Calculated properties

We ran HSE on Mn2La2O3Te2 (I4/mmm) and found that its calculated Eg is 2.3 eV.
We ran r²SCAN+D4 on InK2Cl5 (C2) and found that its calculated Eg is 4.2 eV.
When HgZn2Sn2Te5 (Imm2) is calculated with HSE, the calculated Eg is 0.0 eV.
When Pb3SnO6 (R-3) (+1% uniaxial strain along [11-20]) is calculated with WC, the calculated Eg is 0.9 eV.
When Zr2As (P-62m) is calculated with LAK, the calculated Eg is 0.0 eV.
We ran HSE on K4RbCsTe2H2 (I4/mmm) (-4.5% [110] uniaxial strain) and found that its calculated Eg is 3.1 eV.
When Mg2K2Si2O7 (P-31m) (pressurized to 3 GPa) is calculated with SCAN0, the calculated Eg is 8.5 eV.
When Cu3Rh2 (C2/m) is calculated with GGA-PBEsol, the calculated Eg is 0.0 eV.
When Mo2SSe3 (P-1) is calculated with LDA, the calculated Eg is 0.0 eV.
We ran HISS on A15 AuNb3 (+3% biaxial strain in (111), no Poisson relaxation) and found that its calculated Eg is 0.0 eV. Experimentally, unstrained AuNb3 (A15, Pm-3n) has a band gap of 0 eV (a metal, no gap).
When La3AuAl3Si2 (P-62m) is calculated with HSE, the calculated Eg is 0.0 eV.
We ran HSE on GeTiO4 (Cmmm) and found that its calculated Eg is 2.9 eV.
We ran HSE on AlIn2P2Sb (P3m1) and found that its calculated Eg is 0.9 eV.
We ran r²SCAN+SOC on Rh3Lu2Ge (R-3m) and found that its calculated Eg is 0.0 eV.
When In2ZrY2 (Immm) is calculated with HSEsol, the calculated Eg is 0.0 eV.
We ran LDA on ZrV2C2 (Immm) (on the lattice of TiV2C2) and found that its calculated Eg is 0.0 eV.
We ran DD-r²SCANH on tetradymite-type Bi2Se2Te ((0001) plane strained biaxially by -1.5%) and found that its calculated Eg is 1.3 eV. Experimentally, unstrained Bi2Se2Te (alloy, R-3m) has a band gap of 0.25 eV (ARPES at 10-80 K).
When WAlYO6 (P312) is calculated with r²SCAN, the calculated Eg is 3.5 eV.
When Sn2Si7C (R3m) (+1.5% biaxial strain in (0001), no Poisson relaxation) is calculated with r²SCAN, the calculated Eg is 0.0 eV.
When Al2YCNO (R-3m) (keeping the ScAl2CNO lattice) is calculated with GGA-PBEsol (remark: doubtful: the gap is so narrow that the bands may be crossed or inverted), the calculated Eg is 0.0 eV.
We ran AM05 on AlGa2BP4 (R3m) (keeping the Ga2AlBAs4 lattice) and found that its calculated Eg is 0.7 eV.
We ran HSE on Au5Pt (C2/m) (pressurized to 12 GPa) and found that its calculated Eg is 0.0 eV.
We ran HSE on Cu2CdSnTe4 (I-42m) and found that its calculated Eg is 0.7 eV.
When Al3GaBAs5 (R3m) is calculated with vdW-DF-cx, the calculated Eg is 0.3 eV.
When 2H-silicon carbide (shear strain of +3% between the [1-100] and [11-20] directions) is calculated with rev-vdW-DF2, the calculated Eg is 2.2 eV. Experiment gives unstrained SiC (2H, P63mc) a band gap of 3.2 eV.
We ran PBEsol0 on Al4PAs2Sb (I-4) and found that its calculated Eg is 2.3 eV.
We ran DD-RSH-CAM on Sr8N4Se (F-43m) and found that its calculated Eg is 1.1 eV.
We ran LDA on CaGeBr4 (C2/m) (on the lattice of CaGeCl4) and found that its calculated Eg is 2.2 eV.
We ran LDA on CaRu2P2 (Fmmm) and found that its calculated Eg is 0.0 eV.
We ran BEEF-vdW on Zr2Pd (I4/mcm) and found that its calculated Eg is 0.0 eV.
When Hf2WTiSi4 (Pmm2) is calculated with HSE12, the calculated Eg is 0.0 eV.
When Y2O2S (yttrium oxysulphide) (C2/c) is calculated with PBE0, the calculated Eg is 5.1 eV. Experimentally, Y2O2S (P-3m1) has a band gap of 4.7 eV.